orthorhombic ordered GdGe0.5Si0.5 (Amm2, orthorhombic), -0.8% isotropic strain within the (001) plane
functional: PBEsol
unit cell dimension a: 3.852 Å
lattice parameter b: 4.236 Å
c: 10.68 Å
density: 7.912 g cm⁻³
average distance from each atom to its closest neighbor: 2.741 Å
shortest Si–X distance (X in the first shell): 2.539 Å

V2Mo4InO17 (P-3m1)
functional: PBE+U
unit cell dimension a: 5.520 Å
c: 14.25 Å

cubic BaZrO3 (Pm-3m), +1% biaxial strain in the (111) plane
functional: PBE
unit cell dimension a: 4.243 Å
density: 6.013 g cm⁻³
average distance from each atom to its closest neighbor: 2.294 Å
shortest Zr–X distance (X in the first shell): 2.121 Å
distance from zirconium to the furthest atom in its first coordination sphere: 2.121 Å
strain perpendicular to the (111) plane: -0.679 %
experiment: unstrained BaZrO3 (Pm-3m): density 6.26 g/cm³ (pycnometry); unstrained BaZrO3 (cubic perovskite, Pm-3m): a = 4.193 Å

beta-Sb2Te3
functional: PBE+D3(BJ)
unit cell dimension a: 15.12 Å
lattice parameter b: 4.233 Å
c: 9.601 Å
density: 6.791 g cm⁻³
average distance from each atom to its closest neighbor: 2.886 Å
angle β between the conventional lattice vectors a and c: 94.65 degrees
experiment: Sb2Te3 (R-3m): density 6.5 g/cm³ (300 K)

Sr2MnO3 (C2/c)
functional: PBE+U
unit cell dimension a: 5.765 Å
lattice parameter b: 11.18 Å
c: 12.09 Å
angle β between the conventional lattice vectors a and c: 94.10 degrees

monoclinic Co2O4PdPt (C2/m, monoclinic)
functional: PBEsol
unit cell dimension a: 11.90 Å
lattice parameter b: 2.812 Å
c: 4.864 Å
density: 9.958 g cm⁻³
average distance from each atom to its closest neighbor: 1.909 Å
angle β between the conventional lattice vectors a and c: 97.84 degrees

hexagonal B3FeN4 (P-6m2, hexagonal), at 1.5 gigapascals
functional: PBE+D3(BJ)
unit cell dimension a: 2.686 Å
c: 12.46 Å
density: 3.076 g cm⁻³
average distance from each atom to its closest neighbor: 1.551 Å
shortest Fe–X distance (X in the first shell): 1.551 Å
distance from iron to the furthest atom in its first coordination sphere: 1.551 Å

orthorhombic SiTi (Cmmm, orthorhombic), +1% isotropic strain within the (100) plane
functional: PBEsol
unit cell dimension a: 3.584 Å
lattice parameter b: 4.150 Å
c: 3.829 Å
density: 4.429 g cm⁻³
average distance from each atom to its closest neighbor: 2.622 Å
shortest Si–X distance (X in the first shell): 2.622 Å
experiment: unstrained SiTi (Pnma): density 4.21 g/cm³ (X-ray)

trigonal Bi4GeTe7 (P-3m1, trigonal)
functional: rev-vdW-DF2
unit cell dimension a: 4.386 Å
c: 24.05 Å
density: 7.468 g cm⁻³
average distance from each atom to its closest neighbor: 3.076 Å
shortest Ge–X distance (X in the first shell): 3.019 Å
distance from germanium to the furthest atom in its first coordination sphere: 3.019 Å
experiment: a = 4.353, c = 23.939 Å (300 K, powder XRD), density 7.61 g/cm³ (hexagonal)

TaWTi6C8 (P2/m), -0.75% uniaxial strain along [010]
functional: PBEsol
unit cell dimension a: 5.301 Å
lattice parameter b: 3.031 Å
c: 10.15 Å
density: 7.734 g cm⁻³
average distance from each atom to its closest neighbor: 2.148 Å
shortest C–X distance (X in the first shell): 2.136 Å

trigonal CoFeMn (P3m1, trigonal), +1.6% [11-20] uniaxial strain
functional: PBEsol
remark: doubtful
unit cell dimension a: 2.421 Å
c: 5.940 Å
density: 9.252 g cm⁻³
average distance from each atom to its closest neighbor: 2.403 Å
shortest Fe–X distance (X in the first shell): 2.395 Å
distance from iron to the furthest atom in its first coordination sphere: 2.459 Å

tetragonal Ru2Ta3 (P4/mmm, tetragonal), at 1.5 gigapascals
functional: PBEsol
unit cell dimension a: 3.179 Å
c: 15.65 Å
density: 15.65 g cm⁻³
average distance from each atom to its closest neighbor: 2.731 Å
shortest Ta–X distance (X in the first shell): 2.709 Å
distance from tantalum to the furthest atom in its first coordination sphere: 3.280 Å